Sn8AuNi [C222], +2% biaxial strain in the (001) plane
functional: optB88-vdW
calculated energy gap: 0.00 eV

GaAgCs2Cl6 [Fm-3m]
functional: PBE
calculated energy gap: 0.91 eV

TaCr4C5 [R-3m], no spin
functional: PBEsol
remark: doubtful
average DOS within approximately ±0.2 eV of the Fermi level: 0.811 states/eV per atom
energy relative to the FM-initialized state: 23.49 meV per Cr atom

ordered Sn0.5Ge2.5N4 [R-3m], -1% uniaxial strain along [1-100]
functional: PBEsol
average electron effective mass: 0.15 mₑ

CaCu3Pt4O12 [Im-3], on the lattice of CaCu3Mn4O12
functional: PBE
average nearest-neighbor distance ⟨d_NN⟩: 1.913 angstrom
mean distance between the platinum site and the 6 closest atoms: 1.951 angstrom

CoMoSi [F-43m]
functional: PBEsol
lowest zone-center optical phonon frequency (negative if imaginary): 274.2 cm-1

Ga2AgLiSi2 [P-3m1]
functional: PBE
formation enthalpy: 0.12 eV/atom

stishovite (SiO2) [P42/mnm], at 2.5 GPa
functional: rigid-ion Morse (force field)
atomic volume: 8.3 Å^3/atom
experimental value: SiO2 (P42/mnm) at ambient pressure: volume 7.75 Å³/atom (diffraction)